Calculated properties

- NaRuBiSbO₆ in R3, +1.2% (0001) biaxial strain: r2SCAN meta-GGA atomic volume 13 Å^3/atom
- AlCu₅ in P2/m: LDA (VWN)+SOC density of states N(E) averaged over approximately E_F ± 0.2 eV 0.277 states/eV per atom
- BiFeO₃ in R-3c: HSE06 hybrid DFT magnetization M 1.0 μB/atom [experimental value: BiFeO3 (perovskite): saturation moment per atom = 0.01 μB (in a saturating field, 5 K, weak ferromagnetism of canted antiferromagnet, epitaxial film, SQUID magnetometry)]
- RbLiPbF₆ in P312: MS2 calculated VBM–CBM gap 4.3 eV
- BeSc₂SiN₄ in I-42m: MS1 CBM effective mass 0.51 m_0
- scotlandite (PbSO₃), [010]–[100] shear strain: +2.4%: DFT (PBEsol) CBM effective mass 0.70 m_0
- Cs₂ZnS₂ in Ibam: HSE06 hybrid DFT (remark: doubtful: it includes the strain energy of another functional's geometry) formation enthalpy -1.2 eV/atom
- Ag2Bi2ZrO4Se2 in I4/mmm, -0.75% biaxial strain in the (001) plane: DFT (PBEsol) (remark: doubtful) 589 nm extinction coefficient 0.707
- CaNb₂S₆ in C2/m: SCAN (remark: doubtful: it includes the strain energy of another functional's geometry) formation enthalpy -1.2 eV/atom
- C₂Br₄ in P2₁/c, at a pressure of 2 GPa: rev-vdW-DF2 calculated smallest direct gap 3.120 eV
- B2 ErZn in Pm-3m: DFT (PBEsol) density 8.962 g/cm^3, mean NN distance 3.036 Å, unit-cell edge length a 3.506 Å, average distance from the Er site to its 8 nearest neighbors 3.036 Å [experimental value: a = 3.532 Å (CsCl type, 298 K)]
- Sc₄PtCu₂Ga in R-3m: PBEsol+SOC calculated VBM–CBM gap 0.0 eV
- Pd₃SeS₅ in R3: r2SCAN+D3(BJ) formation enthalpy -0.3 eV/atom
- ZrSi2 in Cmcm, at 20 GPa: DFT-LDA atomic volume 14 Å^3/atom [experimental value: ZrSi2 (Cmcm) at ambient pressure: volume = 16.79 Å³/atom (diffraction)]
- Ag₂Ni in P-3m1: DFT (PBEsol) atomic volume 15 Å^3/atom
- WSn3Se8 in P3m1: rev-vdW-DF2 calculated VBM–CBM gap 0.0 eV
- Mg₂SiS₄ in P-3m1: HSE06 hybrid DFT unit-cell edge length a 7.360 Å, unit cell dimension c 5.939 Å, density 2.443 g/cm^3, mean NN distance 2.259 Å, shortest Mg nearest-neighbour distance 2.553 Å, longest Mg–neighbour distance in the first coordination sphere 2.698 Å
- YClAt₂ in R3m: r2SCAN+rVV10 CBM effective mass 0.65 m_0
- ZrIrCo4 in F-43m, +1.5% uniaxial strain along [001]: DFT (PBEsol) energy difference ΔE with respect to the unstrained lattice 1.888 meV per atom, uniaxial stress σ (positive in tension) 3.373 GPa
- CaCoPtSi2 in I-4m2: DFT (PBEsol) minimum optical phonon frequency ω_min at the Γ point (imaginary modes negative) 156.7 cm⁻¹
- Ag2HgSiS3Se in Cm: r2SCAN meta-GGA CBM effective mass 0.18 m_0
- Nb4P5 in I4/m, +1% biaxial strain in the (001) plane, other dimensions held: PET-OMat-S (machine-learned potential) energy difference ΔE with respect to the unstrained lattice 2.775 meV per atom, direction-averaged in-plane stress σ_ip (positive for tension) 2.493 GPa
- Nb₂Co₃Al₃ in P4mm, uniaxial strain ε = +1.5% along [110]: DFT (PBEsol) atomic volume 14 Å^3/atom
- ordered Sb₁.₅P₁.₅AsAl in R3m: TASK density of states N(E) averaged over approximately E_F ± 0.2 eV 0.279 states/eV per atom